{"formula": "SrCaCu2Bi4", "sg": "P4mm", "xc": "PBE", "cell volume per atom [Å³ per atom]": 27}
{"formula": "AlB2-type LuB2", "sg": "P6/mmm", "case": "biaxial ε_∥ = -1.5%, (0001) plane", "xc": "PET-MAD-S 1.6 (machine-learned potential)", "cell volume per atom [Å³ per atom]": 11, "observed": "unstrained LuB2 (P6/mmm): volume 11.26 Å³/atom (diffraction)"}
{"formula": "CsRb2Co2F9", "sg": "P6_3/mmc", "xc": "PBE+U", "cell volume per atom [Å³ per atom]": 18}
{"formula": "WPtS4", "sg": "P2/m", "xc": "PBE+D3(BJ)", "cell volume per atom [Å³ per atom]": 18}
{"formula": "Pb2HfTiO6", "sg": "Amm2", "xc": "PW91", "cell volume per atom [Å³ per atom]": 14}
{"formula": "In5GaN6", "sg": "P31m", "xc": "GFN1-xTB (tight binding)", "cell volume per atom [Å³ per atom]": 17}
{"formula": "RuCo2NiSi8", "sg": "R3m", "case": "-1% uniaxial strain parallel to [0001]", "xc": "PBE", "cell volume per atom [Å³ per atom]": 13}
{"formula": "CaSn", "sg": "Cmcm", "xc": "PET-OMat-S (machine-learned potential)", "cell volume per atom [Å³ per atom]": 31}
{"formula": "HoPtBi", "sg": "F-43m", "xc": "PET-OMat-S (machine-learned potential)", "remark": "not the ground state", "cell volume per atom [Å³ per atom]": 25}
{"formula": "RuCoSi4", "sg": "R-3m", "case": "at 16 GPa", "xc": "PBE", "cell volume per atom [Å³ per atom]": 13}
{"formula": "SrZrO3", "sg": "Imma", "xc": "SevenNet-l3i5 (machine-learned potential)", "cell volume per atom [Å³ per atom]": 14, "observed": "SrZrO3 (Pnma): volume 13.79 Å³/atom (diffraction)"}
{"formula": "Na2MoO4", "sg": "Fd-3m", "case": "+1% biaxial strain in the (001) plane", "xc": "PBEsol", "cell volume per atom [Å³ per atom]": 14, "observed": "unstrained Na2MoO4 (Fd-3m): volume 13.50 Å³/atom (298 K, diffraction)"}
{"formula": "Cd3Hg3Zn2Se8", "sg": "Cmm2", "xc": "PBEsol", "cell volume per atom [Å³ per atom]": 27}
{"formula": "hexagonal Nb5Si3", "xc": "PET-OMAD-S (machine-learned potential)", "cell volume per atom [Å³ per atom]": 16, "observed": "Nb5Si3 (I4/mcm): volume 16.03 Å³/atom (diffraction)"}
{"formula": "Zn2STe", "sg": "P3m1", "case": "biaxial ε_∥ = -0.75%, (11-20) plane", "xc": "PBE+D3(BJ)", "cell volume per atom [Å³ per atom]": 23}
{"formula": "YScInN3", "sg": "Cmmm", "xc": "PBEsol", "cell volume per atom [Å³ per atom]": 13}
{"formula": "NaMgAs", "sg": "P4/nmm", "case": "-1.5% uniaxial strain along [100]", "xc": "PBEsol", "cell volume per atom [Å³ per atom]": 22, "observed": "unstrained NaMgAs (P4/nmm): volume 23.26 Å³/atom (diffraction)"}
{"formula": "Ba3RhNbO7", "sg": "I4mm", "xc": "optB88-vdW", "cell volume per atom [Å³ per atom]": 15}
{"formula": "Al", "sg": "Fm-3m", "xc": "EAM (force field)", "cell volume per atom [Å³ per atom]": 17, "observed": "volume 16.60 Å³/atom (diffraction)"}
{"formula": "delafossite LuAgO2", "case": "+1.5% uniaxial strain parallel to [11-20]", "xc": "PET-OMat-S (machine-learned potential)", "cell volume per atom [Å³ per atom]": 16}
{"formula": "Sc3Ta3Cd2", "sg": "P-4m2", "xc": "PET-OMat-S (machine-learned potential)", "cell volume per atom [Å³ per atom]": 20}
{"formula": "NiHg4", "sg": "Im-3m", "case": "at 6 GPa", "xc": "r2SCAN", "cell volume per atom [Å³ per atom]": 21}
{"formula": "Mn3O4", "sg": "Fdd2", "case": "-2.4% uniaxial strain parallel to [001]", "xc": "PBEsol", "cell volume per atom [Å³ per atom]": 11, "observed": "unstrained Mn3O4 (I41/amd): volume 11.21 Å³/atom (diffraction)"}
{"formula": "Sr5Sb3O12", "sg": "P-1", "xc": "PBE", "cell volume per atom [Å³ per atom]": 15}
{"formula": "TiSn2Se6", "sg": "C2/m", "xc": "PBE+D3(BJ)", "cell volume per atom [Å³ per atom]": 24}
{"formula": "NbO", "sg": "Pm-3m", "case": "biaxial ε_∥ = -1%, (001) plane", "xc": "PBEsol", "cell volume per atom [Å³ per atom]": 12, "observed": "unstrained NbO (Pm-3m): volume 12.44 Å³/atom (diffraction)"}
{"formula": "GeSSe", "sg": "P3m1", "case": "biaxial ε_∥ = -1.6%, (0001) plane", "xc": "RPBE+D3", "cell volume per atom [Å³ per atom]": 22}
{"formula": "Y2Ni2BiSb", "sg": "R3m", "case": "+1.5% biaxial strain in the (0001) plane", "xc": "PBEsol", "cell volume per atom [Å³ per atom]": 22}
{"formula": "PbBrI", "sg": "F-43m", "case": "at 4 GPa", "xc": "PBE+D3(BJ)", "cell volume per atom [Å³ per atom]": 33}
{"formula": "HfZrO4", "sg": "P-4m2", "case": "at 3 GPa", "xc": "WC", "cell volume per atom [Å³ per atom]": 11}
{"formula": "FeCo2Ni2", "sg": "I4/mmm", "xc": "PBE", "cell volume per atom [Å³ per atom]": 11}
{"formula": "In3GaAs2Sb2", "sg": "Cm", "xc": "PBEsol", "cell volume per atom [Å³ per atom]": 30}